DFT results

HfTiMnRh (110) (No. 99) (thickness t = 10.9 Å) was studied in vdW-DF2, where its work function equals 4.53 eV.
Within DFT-HSE06, Mo3Co3Al2 (10-10) (No. 155) (thickness t = 10.0 Å) (remark: doubtful: it includes the strain energy of another functional's geometry) is found to have a surface energy of 2.40 J/m2.
Within DFT-PBEsol, rhenium at the niobium position (Re_{Nb}) in monoclinic aluminium niobate (1 out of 6) is found to have a net spin moment of the cell of 2 μB and a largest spin moment on one atom of 0.815 μB.
Within DFT-HSE06, ScCuOS (100) (No. 129) (thickness t = 7.2 Å) (remark: doubtful: the cells may differ in a second way, such as a distortion that only some of them made, so their differences needn't come from the stated change) is found to have a surface energy of 0.66 J/m2.
CrAl (No. 227) was studied in PBEsol+DMFT, where its largest lasting moment of a d shell in the paramagnet equals 0.272 μB and its largest instantaneous moment of a d shell equals 2.104 μB.
HfZrTa4Mo2C6 (Pm) was studied in DFT-r2SCAN, where its density of states within about 0.4 eV of the Fermi level equals 0.260 states/eV per atom and its energy of mixing from HfTa2MoC3 and ZrTa2MoC3 in the R3m structure equals 0.626 meV/atom.
Within DFT-PBEsol, AgCuO2 (No. 14) is found to have a volume of 11.4 Å³/atom. When it is measured, the volume is 11.88 Å³/atom (diffraction).
MnCoSn4 (C2/m) was studied in PBEsol+DMFT, where its largest lasting moment of a d shell in the paramagnet equals 3.504 μB and its largest instantaneous moment of a d shell equals 3.640 μB.
Within r²SCAN+D3(BJ)-ATM, a 2D slab of Al3B5N5P3 (No. 8) (1 monolayer) (remark: doubtful) is found to have an electron affinity of 3.88 eV.
Within DFT-r2SCAN, Ba6IrPt (10-10) (No. 148) (thickness t = 11.0 Å) is found to have a work function of 2.32 eV.
Within sX-LDA, SrSi2-type barium disilicide (remark: doubtful: the gap is so narrow that the bands may be crossed or inverted) is found to have a calculated band gap of 0.09 eV. In the lab, BaSi2 (phase not stated) shows a band gap of 1.3 eV (indirect, approximate).
Rb9BaCu2Sb4 (No. 1) (middle pair) was studied in DFT (LDA) (remark: doubtful), where its net spin moment of the cell equals 0.000 μB.